DFT results

wurtzite GaAs (P63mc) by SCAN => atomic volume 23 Å³ per atom [experiment: GaAs (F-43m): volume = 22.59 Å³/atom (diffraction)]